DFT results

At the PW91 level, Cd<sub>2</sub>STe in P-4m2, No. 115 shows an average volume per atom of 30.9 Å^3/atom. According to RPBE, antifluorite Ca<sub>2</sub>Si has an average volume per atom of 31.6 Å^3/atom. Measurements on NaNCO (R3m) at ambient pressure find a volume of 13.93 Å³/atom (diffraction). At the PBEsol level, NaNCO in R3m, No. 160 (at 2 GPa) shows an average volume per atom of 13.2 Å^3/atom. At the PBEsol level, antiperovskite Sr<sub>3</sub>NSb (at 1 GPa) shows an average volume per atom of 26.5 Å^3/atom. In experiments on CaZn2P2 (P-3m1), the volume is 19.31 Å³/atom (diffraction). According to LDA, CaZn2P2 in P-3m1 has an average volume per atom of 17.8 Å^3/atom. Experiment gives Sb (R-3m) a volume of 30.20 Å³/atom (diffraction). According to r2SCAN, rhombohedral Sb has an average volume per atom of 31.6 Å^3/atom. At the LDA level, YLa<sub>3</sub>As<sub>4</sub> in Pm-3m, No. 221 shows an average volume per atom of 26.9 Å^3/atom. According to PET-MAD-S 1.6 (machine-learned potential), ZnMgO<sub>2</sub> in R-3m, No. 166 has an average volume per atom of 9.5 Å^3/atom. When unstrained MgH2O2 (P-3m1) is measured, the volume is 8.15 Å³/atom (diffraction). At the PBE+D3(BJ) level, brucite (MgH<sub>2</sub>O<sub>2</sub>) (biaxially strained by +1% in the (0001) plane) shows an average volume per atom of 8.0 Å^3/atom. According to r2SCAN, SnAgPdSb in P3m1, No. 156 has an average volume per atom of 22.1 Å^3/atom. At the EAM (force field) level, Co<sub>6</sub>TaTi in P-6m2, No. 187 shows an average volume per atom of 12.4 Å^3/atom. According to PBE, beta1-AlCu<sub>3</sub> in Fm-3m, No. 225 (at 20 GPa) has an average volume per atom of 11.3 Å^3/atom. Experiment gives unstrained MgY (Pm-3m) a volume of 27.20 Å³/atom (diffraction). At the r2SCAN level, B2 MgY in Pm-3m (+2.4% uniaxial strain along [110]) shows an average volume per atom of 28.1 Å^3/atom. When unstrained RuAs2 (Pnnm) is measured, the volume is 16.61 Å³/atom (diffraction). According to PET-OMat-S (machine-learned potential), marcasite-type RuAs<sub>2</sub> (biaxially strained by -1.5% in the (100) plane) has an average volume per atom of 16.9 Å^3/atom. At the PBEsol level, InAlP2 in P3m1 shows an average volume per atom of 22.8 Å^3/atom. At the PBEsol level, GaIn<sub>2</sub>N<sub>3</sub> in P-3m1, No. 164 shows an average volume per atom of 11.5 Å^3/atom. According to r2SCAN, IrMo<sub>3</sub> in Pm-3n, No. 223 has an average volume per atom of 15.3 Å^3/atom. According to PBEsol, L21 SnPd<sub>2</sub>Ti has an average volume per atom of 16.2 Å^3/atom. Measurements on unstrained ZnY (Pm-3m) find a volume of 22.56 Å³/atom (diffraction). At the PBEsol level, B2 ZnY (biaxially strained by -2% in the (001) plane) shows an average volume per atom of 21.4 Å^3/atom. As measured, Hg2La (P6/mmm) has a volume of 25.83 Å³/atom (diffraction). According to PBEsol, Hg<sub>2</sub>La in P6/mmm, No. 191 has an average volume per atom of 25.3 Å^3/atom. As measured, LaS (Fm-3m) has a volume of 24.24 Å³/atom (diffraction). At the PBE+D3 level, rock-salt LaS in Fm-3m shows an average volume per atom of 24.7 Å^3/atom. At the PBEsol level, Al<sub>2</sub>Nb<sub>4</sub>CN in P-3m1, No. 164 shows an average volume per atom of 14.1 Å^3/atom. When ScSb (Fm-3m) at ambient pressure is measured, the volume is 24.87 Å³/atom (diffraction). At the PBEsol level, B1 ScSb (at 6 GPa) shows an average volume per atom of 22.7 Å^3/atom. At the r2SCAN level, rock-salt SnP in Fm-3m, No. 225 shows an average volume per atom of 21.4 Å^3/atom. In experiments on Li2Te (Fm-3m), the volume is 22.93 Å³/atom (diffraction). At the PET-OMAD-S (machine-learned potential) level, antifluorite Li2Te in Fm-3m shows an average volume per atom of 22.3 Å^3/atom. Measurements on Ge (Fd-3m) at ambient pressure find a volume of 22.64 Å³/atom (298 K, diffraction). At the r2SCAN level, diamond-cubic Ge in Fd-3m (at 2 GPa) shows an average volume per atom of 22.3 Å^3/atom. Experiment gives HAlO2 (Pmn21) a volume of 7.05 Å³/atom (diffraction). At the PBEsol level, δ-HAlO<sub>2</sub> in Pmn2<sub>1</sub>, No. 31 shows an average volume per atom of 7.0 Å^3/atom. At the r2SCAN level, WVN in R3m shows an average volume per atom of 11.3 Å^3/atom. Experimentally, SnO2 (P42/mnm) at ambient pressure has a volume of 11.91 Å³/atom (diffraction). According to LDA, rutile SnO<sub>2</sub> in P4<sub>2</sub>/mnm, No. 136 (at 1.5 GPa) has an average volume per atom of 11.8 Å^3/atom. According to PET-OMAD-S (machine-learned potential), TiMgSe<sub>3</sub> in R-3, No. 148 has an average volume per atom of 21.6 Å^3/atom. As measured, YIn3 (Pm-3m) has a volume of 24.33 Å³/atom (diffraction). According to PBEsol, AuCu3-type YIn3 in Pm-3m has an average volume per atom of 23.8 Å^3/atom. Experimentally, unstrained AlAs (F-43m) has a volume of 22.67 Å³/atom (diffraction). At the PBE level, zinc-blende AlAs in F-43m (+3% uniaxial strain along [001]) shows an average volume per atom of 23.9 Å^3/atom.